DFT-PBEsol gives NaBiSn2O6 (Imm2) (remark: without LO-TO splitting) a top zone-centre optical mode of 704 1/cm.

DFT-HSE06 gives Hf4IrAu (P4/mmm) (remark: without LO-TO splitting) a top zone-centre optical mode of 185 1/cm.

DFT-PBEsol gives LuAlCO (R-3m) (remark: without LO-TO splitting) a top zone-centre optical mode of 751 1/cm.

MACE-MPA-0 (machine-learned potential) predicts that PbNb2O6 (C2/m) (remark: without LO-TO splitting) has a top zone-centre optical mode of 795 1/cm.

DFT-PBEsol gives hexagonal Sr₂Ag₂PAs (P-6m2) (at 2 GPa) (remark: without LO-TO splitting) a top zone-centre optical mode of 241 1/cm.

DFT-r2SCAN predicts that orthorhombic VRh (Cmmm) (+3% biaxial strain in the (100) plane) (remark: without LO-TO splitting) has a top zone-centre optical mode of 327 1/cm.

DFT-PBEsol predicts that tetragonal Pb₂GaNbO₆ (I4/m) (remark: without LO-TO splitting) has a top zone-centre optical mode of 793 1/cm.

DFT-r2SCAN predicts that PbSnSSe (R3m) (+0.8% biaxial strain in the (0001) plane) (remark: without LO-TO splitting) has a top zone-centre optical mode of 225 1/cm.

DFT-PBEsol gives orthorhombic Sr₄N₂Se (Cmcm) (remark: without LO-TO splitting) a top zone-centre optical mode of 432 1/cm.

Measurements on GeO2 (P42/mnm) find a highest zone-centre phonon of 870 cm⁻¹ (rutile, single crystal, B2g, Raman). PET-OMat-S+D3(BJ) (machine-learned potential) gives rutile GeO2 (P42/mnm) (remark: without LO-TO splitting) a top zone-centre optical mode of 801 1/cm.

PET-MAD-S 1.6 (machine-learned potential) gives rhombohedral Mg₂CdSnS₄ (R3m) (on the lattice of Mg2CdZnS4) (remark: without LO-TO splitting) a top zone-centre optical mode of 386 1/cm.

DFT-PBEsol gives Ta2MnRu (Fm-3m) (remark: without LO-TO splitting) a top zone-centre optical mode of 210 1/cm.

Experimentally, unstrained SiC (3-layer polytype, F-43m) has a highest zone-centre phonon of 795 cm⁻¹ (Raman). DFT-PBEsol predicts that monoclinic SiC (C2/m) (-2.4% uniaxial strain along [100]) (remark: without LO-TO splitting) has a top zone-centre optical mode of 1010 1/cm.

PET-MAD-S 1.6 (machine-learned potential) gives monoclinic Cs₂Cd₂BrCl₅ (Cm) (remark: without LO-TO splitting) a top zone-centre optical mode of 236 1/cm.

DFT-r2SCAN predicts that cubic FeCu₄In (F-43m) (remark: not the ground state; without LO-TO splitting) has a top zone-centre optical mode of 345 1/cm.

DFT-r2SCAN gives MgHgS2 (R-3m) (-0.5% biaxial strain in the (0001) plane) (remark: without LO-TO splitting) a top zone-centre optical mode of 390 1/cm.

DFT-PBEsol predicts that tetragonal Li₂CdSiSe₄ (I-4) (remark: without LO-TO splitting) has a top zone-centre optical mode of 407 1/cm.

DFT-PBEsol predicts that trigonal Al₃PAs₂ (P3m1) (remark: without LO-TO splitting) has a top zone-centre optical mode of 427 1/cm.

DFT-PBEsol gives InGa2P2Sb (Cm) (remark: without LO-TO splitting) a top zone-centre optical mode of 358 1/cm.

vdW-DF-cx gives SrIn3 (R-3m) (remark: doubtful: it relaxed to a cell whose proportions differ from the given one's by over 8%; without LO-TO splitting) a top zone-centre optical mode of 140 1/cm.

DFT-PBEsol predicts that Hg2Zn3SSe4 (R3m) (remark: without LO-TO splitting) has a top zone-centre optical mode of 311 1/cm.

PET-OMAD-S+D3(BJ) (machine-learned potential) gives trigonal Hf₂SnS₂Se₄ (P3m1) (remark: without LO-TO splitting) a top zone-centre optical mode of 329 1/cm.

DFT-PBEsol predicts that Au5Al3 (P4/mmm) (remark: without LO-TO splitting) has a top zone-centre optical mode of 296 1/cm.

HSE03 gives orthorhombic MgHfAg₄ (Cmmm) (remark: without LO-TO splitting) a top zone-centre optical mode of 225 1/cm.

HSEsol predicts that ZrNbV2Ge2 (P4mm) (remark: without LO-TO splitting) has a top zone-centre optical mode of 352 1/cm.

DFT-PBEsol gives tetragonal SrZrCu₂ (P4/mmm) (remark: without LO-TO splitting) a top zone-centre optical mode of 170 1/cm.

DFT-PBEsol gives InAu2Sb (Pm) (+0.75% uniaxial strain along [010]) (remark: without LO-TO splitting) a top zone-centre optical mode of 141 1/cm.

MACE-MPA-0 (machine-learned potential) gives Pb5Si3 (Pm) (remark: without LO-TO splitting) a top zone-centre optical mode of 267 1/cm.

DFT-r2SCAN predicts that monoclinic In₂Ga₂PSb₃ (Cm) (remark: without LO-TO splitting) has a top zone-centre optical mode of 329 1/cm.

DFT-PBEsol predicts that orthorhombic Cs₃Au₂Br (Immm) (at 1 GPa) (remark: without LO-TO splitting) has a top zone-centre optical mode of 95 1/cm.

DFT-PBEsol gives trigonal In₃Ga₂AlAs₆ (P3m1) (remark: without LO-TO splitting) a top zone-centre optical mode of 353 1/cm.

DFT-HSE06 gives CuTe (P42/mnm) (remark: without LO-TO splitting) a top zone-centre optical mode of 205 1/cm.